DFT results

As measured, MgS (Fm-3m) has a volume of 17.61 Å³/atom (diffraction).
Q: What does r²SCAN+rVV10 give for MgS (magnesium sulfide) (P-6m2, #187)?
A: The V/N is 17.6 Å3/atom.

Q: What does DFT-PBE give for Rb2LiGdCl6 (Fm-3m)?
A: The magnetic moment is 0.70 μ_B/atom.

Q: What does DFT-PBE give for RbRhO2 (R-3m, #166)?
A: The ρ is 6.58 g/cc, the ΔE vs. competing phases is -56 meV per atom and the cohesive energy is 4.14 eV per atom.

Q: What does r²SCAN+U+rVV10 give for K2MnAuF8 (C2/m, #12)?
A: The E_f is -2.44 eV per atom.

Task: estimate the hybrid DFT (HSE06) result for BaCaLu2O5 (Cmcm, #63).
Answer: calculated min. direct gap 4.82 eV, ρ 7.51 g/cc and ΔE vs. competing phases 29 meV per atom

Task: estimate the DFT-PBE result for Li2SiO3 (lithium metasilicate) (Cmc2_1, #36).
Answer: calculated min. direct gap 5.46 eV

Q: What does DFT (r2SCAN) give for Ni6Ge2As (P-62m, #189)?
A: The V/N is 12.0 Å3/atom.

Q: What does HSE06+D3 give for KBiSc2Se6 (Cm, #8)?
A: The V/N is 25.8 Å3/atom.

Task: estimate the DFT (r2SCAN) result for YMnCo (Imma, #74).
Answer: magnetic moment 1.31 μ_B/atom

Q: What does r²SCAN+rVV10 give for Gd(OH)2Cl·H2O (C2/m, #12)?
A: The ρ is 4.07 g/cc, the ΔE vs. competing phases is 48 meV per atom and the cohesive energy is 4.47 eV per atom.

Task: estimate the r²SCAN+U result for Sc2V2O7 (C2/m, #12).
Answer: ρ 3.60 g/cc and ΔE vs. competing phases 18 meV per atom

Q: What does r²SCAN+U, at 300 K with vibrations give for Mn7O8 (Fm-3m)?
A: The mean atomic volume at T = 300 K including lattice vibrations from r2SCAN with a Hubbard U correction is 11.48 Å3/atom.

Task: estimate the DFT (r2SCAN) result for YMnOs (Imma).
Answer: E_f -0.28 eV per atom

Task: estimate the r²SCAN+rVV10 result for HgTlSi5As3 (R3m, #160).
Answer: bulk modulus B0 29 GPa

Task: estimate the DFT (r2SCAN) result for CsTcO(OH)F2 (Pbcm).
Answer: ρ 5.03 g/cc, ΔE vs. competing phases 0 meV per atom and cohesive energy 4.50 eV per atom

Task: estimate the DFT (r2SCAN) result for ZnFe3O6 (R3, #146).
Answer: ρ 5.54 g/cc, ΔE vs. competing phases 31 meV per atom and cohesive energy 4.82 eV per atom